{"formula": "BiNbO4", "sg": "Cmmm, No. 65", "xc": "SevenNet-l3i5 (machine-learned potential)", "shear modulus (Hill average) [GPa]": 53.26, "Young's modulus (Hill average) [GPa]": 142.0, "Poisson's ratio (Hill average)": 0.333, "longitudinal speed of sound in a polycrystal [km/s]": 5.532, "transverse speed of sound in a polycrystal [km/s]": 2.770, "elastic Debye temperature [K]": 378.6}
{"formula": "Se", "sg": "Pmma", "xc": "PET-OMAD-S (machine-learned potential)", "shear modulus (Hill average) [GPa]": 12.53, "Young's modulus (Hill average) [GPa]": 34.97, "Poisson's ratio (Hill average)": 0.396, "longitudinal speed of sound in a polycrystal [km/s]": 3.474, "transverse speed of sound in a polycrystal [km/s]": 1.445, "elastic Debye temperature [K]": 174.1, "measured": "Se (amorphous): Young's modulus 9.86 GPa (ultrasonic sound velocity), Poisson's ratio 0.322 (293 K), longitudinal speed of sound 1.83 km/s, transverse speed of sound 0.96 km/s (290 K); Se (gray, P3121): shear modulus 6.46 GPa; Se (phase not stated): Debye temperature 150 K (low-temperature value)"}
{"formula": "Al2O6SrZr", "sg": "P4/mmm, No. 123", "xc": "SevenNet-l3i5 (machine-learned potential)", "shear modulus (Hill average) [GPa]": 112.5, "Young's modulus (Hill average) [GPa]": 281.5, "elastic constant C11 [GPa]": 300.4, "elastic constant C12 [GPa]": 142.2, "elastic constant C13 [GPa]": 114.0, "elastic constant C33 [GPa]": 353.3}
{"formula": "BCoNb", "sg": "P-62m, No. 189", "xc": "PET-OMat-S (machine-learned potential)", "shear modulus (Hill average) [GPa]": 137.0, "Young's modulus (Hill average) [GPa]": 347.4, "elastic constant C11 [GPa]": 416.1, "elastic constant C12 [GPa]": 141.7, "elastic constant C13 [GPa]": 191.8, "elastic constant C33 [GPa]": 361.3}
{"formula": "MoO6S", "sg": "P4/mmm, No. 123", "xc": "MACE-MPA-0 (machine-learned potential)", "shear modulus (Hill average) [GPa]": 124.3, "Young's modulus (Hill average) [GPa]": 304.9, "elastic constant C11 [GPa]": 363.4, "elastic constant C12 [GPa]": 172.8, "elastic constant C13 [GPa]": 26.02, "elastic constant C33 [GPa]": 493.6}
{"formula": "ordered InGa0.5Al0.5O3", "sg": "P-6m2, No. 187", "xc": "PBEsol", "shear modulus (Hill average) [GPa]": 83.30, "Young's modulus (Hill average) [GPa]": 218.3, "elastic constant C11 [GPa]": 289.4, "elastic constant C12 [GPa]": 152.5, "elastic constant C13 [GPa]": 136.0}
{"formula": "PtCo5Si3", "sg": "Amm2", "xc": "PET-OMat-S (machine-learned potential)", "shear modulus (Hill average) [GPa]": 67.62, "Young's modulus (Hill average) [GPa]": 180.9, "Poisson's ratio (Hill average)": 0.338, "longitudinal speed of sound in a polycrystal [km/s]": 5.596, "transverse speed of sound in a polycrystal [km/s]": 2.770, "elastic Debye temperature [K]": 404.1}
{"formula": "HfNb2Mo3N6", "sg": "P-6m2", "case": "P-6m2 order with 17% unlike pairs", "xc": "PET-OMAD-S (machine-learned potential)", "shear modulus (Hill average) [GPa]": 147.3, "Young's modulus (Hill average) [GPa]": 380.8, "highest zone-centre vibration of the computed cell [cm⁻¹]": 645.1, "energy relative to the P3m1 order [meV/atom]": 0.103, "Poisson's ratio (Hill average)": 0.292, "longitudinal speed of sound in a polycrystal [km/s]": 7.106}
{"formula": "C6Si5Sn", "sg": "Cm, No. 8", "xc": "PET-OMAD-S (machine-learned potential)", "shear modulus (Hill average) [GPa]": 143.4, "Young's modulus (Hill average) [GPa]": 346.1}
{"formula": "CoNi2Pt", "sg": "R-3m, No. 166", "xc": "EAM (force field)", "shear modulus (Hill average) [GPa]": 59.50, "Young's modulus (Hill average) [GPa]": 161.0, "elastic constant C11 [GPa]": 282.6, "elastic constant C12 [GPa]": 147.5, "elastic constant C13 [GPa]": 124.2, "elastic constant C33 [GPa]": 286.7}
{"formula": "I4PbSn", "sg": "R-3m, No. 166", "xc": "r2SCAN+rVV10", "shear modulus (Hill average) [GPa]": 7.07, "Young's modulus (Hill average) [GPa]": 18.20, "elastic constant C11 [GPa]": 27.84, "elastic constant C12 [GPa]": 10.20, "elastic constant C13 [GPa]": 8.73}
{"formula": "MoN2V", "sg": "R-3m, No. 166", "xc": "PET-OMat-S (machine-learned potential)", "shear modulus (Hill average) [GPa]": 88.72, "Young's modulus (Hill average) [GPa]": 241.9, "elastic constant C11 [GPa]": 415.0, "elastic constant C12 [GPa]": 193.1, "elastic constant C13 [GPa]": 271.1, "elastic constant C33 [GPa]": 352.4}
{"formula": "FePd", "sg": "Pm-3m", "xc": "EAM (force field)", "remark": "not the ground state", "shear modulus (Hill average) [GPa]": 42.67, "Young's modulus (Hill average) [GPa]": 118.2, "elastic constant C11 [GPa]": 186.7, "elastic constant C12 [GPa]": 162.0, "elastic constant C44 [GPa]": 91.29}
{"formula": "As2Ga3Sb", "sg": "Imm2, No. 44", "case": "cell parameters taken from In3As2Sb", "xc": "PET-OMAD-S (machine-learned potential)", "shear modulus (Hill average) [GPa]": 25.79, "Young's modulus (Hill average) [GPa]": 52.27, "Poisson's ratio (Hill average)": 0.013, "longitudinal speed of sound in a polycrystal [km/s]": 3.447, "transverse speed of sound in a polycrystal [km/s]": 2.421, "elastic Debye temperature [K]": 251.1}
{"formula": "B2CoNd", "sg": "Pmn2_1, No. 31", "xc": "PET-OMat-S (machine-learned potential)", "shear modulus (Hill average) [GPa]": 46.61, "Young's modulus (Hill average) [GPa]": 124.0}
{"formula": "ClLaLuP", "sg": "R3m, No. 160", "xc": "SevenNet-0 (machine-learned potential)", "shear modulus (Hill average) [GPa]": 22.66, "Young's modulus (Hill average) [GPa]": 60.24, "elastic constant C11 [GPa]": 92.23, "elastic constant C12 [GPa]": 43.16, "elastic constant C13 [GPa]": 46.64, "elastic constant C33 [GPa]": 73.32}
{"formula": "Cl6VZr", "sg": "Fm-3m, No. 225", "xc": "SevenNet-0 (machine-learned potential)", "remark": "not the ground state", "shear modulus (Hill average) [GPa]": 13.87, "Young's modulus (Hill average) [GPa]": 36.21, "elastic constant C11 [GPa]": 61.95, "elastic constant C12 [GPa]": 15.56, "elastic constant C44 [GPa]": 9.70, "Poisson's ratio (Hill average)": 0.305}
{"formula": "ordered In0.5Ga0.5Se0.5Te0.5", "sg": "R3m, No. 160", "xc": "LDA", "shear modulus (Hill average) [GPa]": 16.67, "Young's modulus (Hill average) [GPa]": 41.95, "elastic constant C11 [GPa]": 76.93, "elastic constant C12 [GPa]": 22.30, "elastic constant C13 [GPa]": 13.91}
{"formula": "Co7Mo3Nb2W", "sg": "R3m, No. 160", "xc": "SevenNet-l3i5 (machine-learned potential)", "shear modulus (Hill average) [GPa]": 87.39, "Young's modulus (Hill average) [GPa]": 233.2, "elastic constant C11 [GPa]": 361.7, "elastic constant C12 [GPa]": 165.1, "elastic constant C13 [GPa]": 162.9, "elastic constant C33 [GPa]": 403.2}
{"formula": "Ti2Co2GeSi", "sg": "P-6", "xc": "PET-OMat-S (machine-learned potential)", "shear modulus (Hill average) [GPa]": 84.25, "Young's modulus (Hill average) [GPa]": 217.0, "elastic constant C11 [GPa]": 269.4, "elastic constant C12 [GPa]": 106.2, "elastic constant C13 [GPa]": 133.8, "elastic constant C33 [GPa]": 249.7}
{"formula": "ordered GaP0.5As0.5", "sg": "P-4m2, No. 115", "xc": "GFN1-xTB (tight binding)", "shear modulus (Hill average) [GPa]": 33.38, "Young's modulus (Hill average) [GPa]": 85.06, "elastic constant C11 [GPa]": 113.7, "elastic constant C12 [GPa]": 28.35, "elastic constant C13 [GPa]": 46.72, "elastic constant C33 [GPa]": 94.12}
{"formula": "In2Ga2N3Sb", "sg": "P1", "xc": "SevenNet-l3i5 (machine-learned potential)", "shear modulus (Hill average) [GPa]": 13.46, "Young's modulus (Hill average) [GPa]": 36.36, "Poisson's ratio (Hill average)": 0.350, "longitudinal speed of sound in a polycrystal [km/s]": 3.145, "transverse speed of sound in a polycrystal [km/s]": 1.509, "elastic Debye temperature [K]": 190.3}
{"formula": "wurtzite GaN", "xc": "LDA", "shear modulus (Hill average) [GPa]": 111.4, "Young's modulus (Hill average) [GPa]": 281.6, "elastic constant C11 [GPa]": 360.3, "elastic constant C12 [GPa]": 135.4, "elastic constant C13 [GPa]": 98.76, "measured": "shear modulus 123 GPa (isotropic average of measured elastic constants), Young's modulus 295 GPa (nanoindentation), C11 373 GPa (wurtzite, single crystal, GaN substrate), C12 145 GPa (wurtzite), C13 92 GPa (wurtzite, single crystal, 303 K, resonant ultrasound spectroscopy with laser-Doppler interferometry)"}
{"formula": "CoCu2Ni2", "sg": "R3m, No. 160", "xc": "EAM (force field)", "shear modulus (Hill average) [GPa]": 72.14, "Young's modulus (Hill average) [GPa]": 186.4, "elastic constant C11 [GPa]": 272.6, "elastic constant C12 [GPa]": 102.5, "elastic constant C13 [GPa]": 77.55, "elastic constant C33 [GPa]": 285.8}